Calculated properties

Compound & Symmetry & Case & Method & Remark & Mean atomic volume [Å³ per atom] & experiment \\
\hline
rock-salt TaC & Fm-3m & +1.5% uniaxial strain along [001] & revPBE & - & 11 & unstrained TaC (Fm-3m): volume = 11.04 Å³/atom (diffraction) \\
Fe₇Co & Im3̄m, cubic & (001) plane strained biaxially by -1.2% & EAM (force field) & - & 12 & - \\
PtS₂ & Pa3̄, cubic & - & LDA & - & 16 & PtS2 (P-3m1): volume = 18.26 Å³/atom (diffraction) \\
HfC & P6̄m2, hexagonal & - & PBE & - & 13 & - \\
Al₂PAs & P3m1, trigonal & - & LDA & - & 21 & - \\
FePtPdNi & Pmmm, orthorhombic & - & PBEsol & - & 13 & - \\
Zr₂Mn₃Si₄ & Cmce, orthorhombic & - & PBE & - & 14 & - \\
Cs₂CuF₆ & Fm3̄m, cubic & (001) plane strained biaxially by -1.5% & PBEsol & doubtful & 19 & unstrained Cs2CuF6 (Fm-3m): volume = 19.41 Å³/atom (diffraction) \\
BiSbS₃ & Cm, monoclinic & - & PBE+D3(BJ) & - & 25 & - \\
cubic CsPbBr₃ & - & external pressure of 1.5 GPa & revPBE+SOC & - & 42 & CsPbBr3 (Pm-3m) at ambient pressure: volume = 40.45 Å³/atom (diffraction) \\
LaYLu₂O₆ & Pm, monoclinic & - & SevenNet-l3i5 (machine-learned potential) & - & 14 & - \\
Nb₂CIn MAX phase & P6₃/mmc, hexagonal & - & PET-OMat-S (machine-learned potential) & - & 16 & - \\
rock-salt YAs & Fm-3m & - & optB88-vdW & - & 25 & volume = 24.21 Å³/atom (diffraction) \\
CuCdZnO₃ & Imm2, orthorhombic & - & MACE-MPA-0 (machine-learned potential) & doubtful: it relaxed to a cell whose proportions differ from the given one's by over 8% & 13 & - \\
InGaPAs & P1, triclinic & P1-type order, 58% pairs of dissimilar atoms & MACE-MPA-0 (machine-learned potential) & - & 25 & - \\
HfSnTe₃S & Pm, monoclinic & - & r²SCAN+D3(BJ) & - & 31 & - \\